At the revPBE level, CoNiGeSi [No. 11] (-2% (010) biaxial strain) shows an atomic volume of 12.9 Å³/atom.

According to DFT (r2SCAN), ZrHfSe4 [P-4m2] has a theoretical Eg of 0.60 eV.

At the DFT-PBEsol level, LaBrCl2 [Pm] (-3% uniaxial strain along [100]) shows a strain energy of 2.676 meV/atom and a uniaxial tensile stress (negative in compression) of -1.052 GPa.

According to hybrid DFT (HSE06), an isolated sheet of MgAl2H8 (ε_biax = +1.5% in plane) has a theoretical minimum direct energy gap of 5.952 eV.

At the DFT (r2SCAN) level, BiBa2NbO6 [P4/mmm] shows a heat of formation of -2.55 eV atom⁻¹.

According to DFT-PBEsol, ordered Sc0.8In0.2N [No. 166] (-1.5% (0001) biaxial strain) has a lattice strain perpendicular to the (0001) planes of 0.750 %.

At the DFT-PBE level, WC-type VN shows a K0 of 332 GPa. Measurements on VN (Fm-3m) find a bulk modulus of 267.7 GPa (film, from elastic constants measured by line-focus acoustic microscopy).

According to DFT-PBEsol, ordered GaAs0.5Sb0.5 [No. 160] has a heat of formation of -0.19 eV atom⁻¹.

According to WC, CoPt2Ni3Si6 [No. 99] (remark: doubtful: it includes the strain energy of another functional's geometry) has a heat of formation of -0.54 eV atom⁻¹.

At the PBE+U level, LiAgFeF4 [Pc] shows an atomic volume of 12.8 Å³/atom.

At the DFT-PBE level, V4CP2 [No. 189] (uniaxial strain ∥ [11-20]: -4.5%) shows a DOS within ~0.4 eV of EF of 0.627 states/eV per atom, a strain energy of 23.71 meV/atom and a uniaxial tensile stress (negative in compression) of -14.82 GPa.

At the rev-vdW-DF2 level, MnPS3 [C2/m] (-4.5% uniaxial strain along [100]) shows an atomic volume of 19.4 Å³/atom.

At the AM05 level, MgBi2SnO6 [No. 146] shows an electron effective mass m* of 0.95 m_e.

At the DFT-PBE level, CdMnO2 [No. 12] (+1.6% uniaxial deformation along [100], cell otherwise fixed) shows a ⟨dNN⟩ of 2.246 Å, a minimum first-shell distance around Cd of 2.405 Å and a longest Cd–X distance (X = first-shell neighbor) of 2.420 Å.

At the DFT-PBEsol level, HfWTi2O8 [No. 44] (uniaxial strain ∥ [010]: -2.4%) shows a magnetic moment per atom of 0.15 Bohr magnetons per atom.

According to DFT-PBEsol, ZrTa2C3 [No. 164] (+1.2% (0001) biaxial strain) has an atomic volume of 11.7 Å³/atom.

At the rigid-ion Morse (force field) level, MgCoO2 [Cm] (-1% biaxial strain in the (100) plane) shows a strain energy of 0.854 meV/atom and a mean in-plane stress (negative in compression) of -1.130 GPa.

According to DFT-PBEsol, InAl2N3 [No. 186] has an electron effective mass m* of 0.21 m_e.

According to PET-OMat-S (machine-learned potential), layered perovskite Sr2TiO4 ((110) in-plane biaxial strain of +2%, no out-of-plane cell relaxation) has a strain energy of 9.774 meV/atom and a mean in-plane stress (negative in compression) of 5.311 GPa.

At the MACE-MPA-0 (machine-learned potential) level, Sn3N4 [No. 220] shows a K0 of 111 GPa. Measurements on Sn3N4 (γ, spinel, Fd-3m) find a bulk modulus of 149 GPa (equation of state).

According to DFT-PBE, β-Li3PO4 [No. 31] (uniaxial strain ∥ [001]: +1.6%) has a unit-cell parameter a of 6.124 Å, a cell length b of 5.262 Å, a unit-cell edge length c of 4.976 Å, a ρ_calc of 2.398 g/cm³, a ⟨dNN⟩ of 1.709 Å and a minimum first-shell distance around Li of 1.943 Å. As measured, Li3PO4 (Pmn21) has a = 6.115, b = 5.239, c = 4.855 Å (diffraction, on the paper's own axes). As measured, unstrained Li3PO4 (lithiophosphate, Pmn21) has a density of 2.46 g/cm³ (measured specific gravity).

According to DFT-PBEsol, ordered GaP0.5Sb0.5 [No. 166] has a DOS within ~0.2 eV of EF of 0.421 states/eV per atom and a mean carrier speed at the Fermi energy of 9.586 10⁵ m/s.

According to AM05, Li2TaNbO6 [No. 146] (uniaxial strain ∥ [0001]: +2%) has an electron effective mass m* of 1.23 m_e.

According to DFT-PBE, CdZnSeS [No. 24] has a theoretical minimum direct energy gap of 1.027 eV. As measured, Cd0.5Zn0.5S0.5Se0.5 (wurtzite, P63mc) has a band gap of 2.45 eV (film, 300 K, optical transmission).